First-principles data

Within HSE06, MnAs2 in I212121 is found to have a calculated energy gap of 1.09 eV. Within HSE06, tetragonal TlFeS<sub>2</sub> in I-4m2 is found to have a calculated energy gap of 1.66 eV. spinel MgRh2O4 in Fd-3m was studied in HSE06, where its calculated energy gap equals 3.10 eV. CaYNiH5 in Ama2 was studied in r²SCAN, where its calculated energy gap equals 0.63 eV. Zr3Nb2Ge3B in P-1 was studied in r²SCAN, where its calculated energy gap equals 0.00 eV. rhombohedral BaCN<sub>2</sub> in R3m was studied in HSE06, where its calculated energy gap equals 4.12 eV. triclinic CsW<sub>4</sub>S<sub>8</sub> in P-1 was studied in r²SCAN, where its calculated energy gap equals 0.00 eV. YAP (YAlO<sub>3</sub>) was studied in r²SCAN, where its calculated energy gap equals 6.26 eV. NaIO3·H2O in P1 was studied in r2SCAN+rVV10, where its calculated energy gap equals 3.77 eV. BiTaO4 in P-1 was studied in r²SCAN, where its calculated energy gap equals 3.39 eV. In the lab, BiTaO4 (P-1) shows a band gap of 2.77 eV (powder, UV-visible diffuse reflectance). Within HSE06, hexagonal B<sub>4</sub>N<sub>3</sub>F<sub>3</sub> in P-62m is found to have a calculated energy gap of 5.85 eV. Within r²SCAN, LiSc2Ga in Fm-3m is found to have a calculated energy gap of 0.00 eV. Within PBE0, triclinic CaH<sub>4</sub>P<sub>2</sub>O<sub>8</sub> in P-1 is found to have a calculated energy gap of 8.38 eV. orthorhombic DySCl in Pmmn was studied in HSE06 (remark: 4f levels left out), where its calculated energy gap equals 3.81 eV. Within HSE06, HfTi2S6 in R-3 is found to have a calculated energy gap of 1.12 eV. Within r2SCAN+U, Cd2Mn3O8 in C2/m is found to have a calculated energy gap of 1.80 eV. rhombohedral Tl<sub>4</sub>InBrCl<sub>4</sub> in R-3m was studied in G0W0 with spin-orbit coupling, where its calculated energy gap equals 2.76 eV. Within HSE06, trigonal LiZnNb<sub>3</sub>O<sub>9</sub> in P3c1 is found to have a calculated energy gap of 4.62 eV. Within HSE06, monoclinic BeP<sub>2</sub>O<sub>6</sub> in C2 is found to have a calculated energy gap of 7.80 eV. Within HSE06, CaCdSn2O6 in R3 is found to have a calculated energy gap of 3.56 eV. Within HSE06, PbPtO3 in Fd-3m is found to have a calculated energy gap of 0.00 eV. Sillén-type BaBiO<sub>2</sub>Br in Cmcm was studied in DD-r2SCANH with spin-orbit coupling, where its calculated energy gap equals 4.90 eV. Within HSE06, TlSbF6 in R-3 is found to have a calculated energy gap of 5.46 eV. Within HSE06, monoclinic Pb<sub>2</sub>HgBr<sub>6</sub> in C2/m is found to have a calculated energy gap of 3.04 eV.